First-principles data

Crystal  Symmetry  Case  Method  Remark  Result  lab value
Ba₄Sc₂Fe₂O₉  No. 69  -  PBE+U  -  ΔE_f -2.96 eV per atom  -
GeTiO₃  No. 148  ε_biax = -1% in the (0001) plane  vdW-DF2  -  direction-averaged hole mass m_h (harmonic mean) 0.795 m0; E(ε) − E(0) 1.380 meV per atom; half-trace of the in-plane stress tensor (compression negative) -2.064 GPa  -
Ru₄CoNiAl₆  No. 65  -  DFT (PBEsol)  -  V/N 12.7 Å^3/atom  -
HgF2  Fm-3m  -  DFT (r2SCAN)  -  calculated E_g^dir 1.496 eV  -
CdMnSeTe  No. 160  ISPIN = 1  DFT (r2SCAN)  -  energy referenced to the solution from a ferromagnetic initial guess 3200 meV per Mn atom  -
cubic cesium thallium trichloride  No. 225  -  DFT (LDA)  -  direction-averaged hole mass m_h (harmonic mean) 0.484 m0  -
ScYAl₂N₄  No. 10  -  DFT (PBEsol)  -  V/N 10.5 Å^3/atom  -
MgCaO₂  No. 166  ε_biax = +2% in the (112̄0) plane  DFT (PBEsol)  -  conduction-band effective mass 0.36 m0  -
Zn2PCl  P3m1  -  DFT (LDA)  -  ΔE_f -0.49 eV per atom  -
SnSi2Ge3  P3m1  -2% uniaxial strain along [0001]  SevenNet-l3i5 (machine-learned potential)  -  V/N 24.0 Å^3/atom  -
Pd₂GeSi  No. 11  -  DFT (PBEsol)  -  lattice constant a 5.627 Å; b 3.496 Å; c 6.182 Å; mass per unit volume 8.563 g/cm3; mean nearest-neighbor separation 2.450 Å; angle between the a and c axes of the conventional cell 90.04 degrees  -
LuAgNF  No. 160  -  MS2  -  direction-averaged hole mass m_h (harmonic mean) 2.961 m0  -
Cd2AsCl  P3m1  -  DFT (PBE)  -  lowest optical phonon frequency at Γ (imaginary shown as negative) 30.66 cm^-1  -
21R-silicon carbide  -  [112̄0], [11̄00] shear strain component = +4.5%  DFT (PBEsol)  -  conduction-band effective mass 0.43 m0  unstrained SiC (α, P63mc): electron mass = 0.6 m_e (averaged effective mass)
alpha-Mg3Bi2  P-3m1  -  PBEsol+SOC  -  V/N 27.7 Å^3/atom  -
elemental silver (Ag)  No. 225  -  DFT (r2SCAN)  -  electronic DOS in a window of about ±0.2 eV centered on the Fermi energy 0.258 states/eV per atom; average band velocity magnitude at E_F 14.71 10⁵ m/s; direction-averaged Drude plasma frequency 9.319 eV; ρ_0λ averaged over transport directions 8.517 10⁻¹⁶ Ω m²  plasma energy = 9.2 eV (optical constants)
HgZnS₂  No. 156  -  r²SCAN+D3(BJ)  doubtful: it includes the strain energy of another functional's geometry  ΔE_f -0.62 eV per atom  -
PtAg  No. 187  +0.75% [0001] uniaxial strain  EAM (force field)  -  V/N 15.5 Å^3/atom  -
HfTi₃O₈  No. 71  ε_biax = +2.4% in the (001) plane  GFN1-xTB (tight binding)  doubtful  conduction-band effective mass 1.44 m0  -
ScGa2AlSe6  Cm  at 3 GPa  DFT (PBE)  -  conduction-band effective mass 0.32 m0  -
MnP-type nickel monosilicide  No. 62  [001] axis strained by +2.4%, remaining dimensions unchanged  DFT (r2SCAN)  -  lowest optical phonon frequency at Γ (imaginary shown as negative) 151.8 cm^-1  -
InGa₃Se₄  No. 8  ε_biax = +1.6% in the (100) plane  GLLB-SC  -  direction-averaged hole mass m_h (harmonic mean) 0.245 m0  -
GaAl₃N₄  No. 9  -  PET-MAD-S 1.6 (machine-learned potential)  -  V/N 10.7 Å^3/atom  -
Ta₄CN₃  No. 166  -  CHGNet 0.3.0 (machine-learned potential)  -  V/N 11.0 Å^3/atom  -
CdHgZn₂S₄  No. 156  -  DFT (PBEsol)  -  lowest optical phonon frequency at Γ (imaginary shown as negative) 29.34 cm^-1  -
Mg4SSeTe2  P1  -  PET-OMAD-S (machine-learned potential)  -  bulk elastic modulus 40 GPa  -
Li₂BiAsF₁₂  No. 2  -  DFT (PBEsol)  -  calculated E_g^dir 2.432 eV  -
cubic STO  -  under an applied pressure of 3 GPa  DFT (PBE)  -  mean clamped-ion dielectric constant 6.188; mean long-wavelength refractive index 2.488; signed birefringence (n_ε − n_ω) 0.000  SrTiO3 (Pm-3m) at ambient pressure: electronic permittivity = 5.8 (powder, infrared reflectivity fit), refractive index = 2.4254 (at 560 nm, 293 K); SrTiO3 (phase not stated) at ambient pressure: size of the birefringence = 0.0024 (single crystal, fully 18O-substituted, approximate low-temperature maximum, under 1.40 kV/cm along [110], rotating analyzer)
PdNiSi₂  No. 25  -  DFT (PBEsol)  -  maximum first-shell Pd–neighbour separation r_max 2.846 Å  -
Na12Hg2CuAgO8  Amm2  -  DFT (PBE)  -  V/N 18.7 Å^3/atom  -
FePtNi₆  No. 123  -  DFT (PBEsol)  -  lattice constant a 3.551 Å; c 7.062 Å; mass per unit volume 11.25 g/cm3; mean nearest-neighbor separation 2.465 Å; shortest Pt–X distance (X in the first shell) 2.511 Å; maximum first-shell Pt–neighbour separation r_max 2.559 Å  -
rhombohedral potassium niobium oxide  No. 160  ε_biax = -0.8% in the (0001) plane  PET-OMAD-S (machine-learned potential)  -  E(ε) − E(0) 1.392 meV per atom; half-trace of the in-plane stress tensor (compression negative) -2.222 GPa  -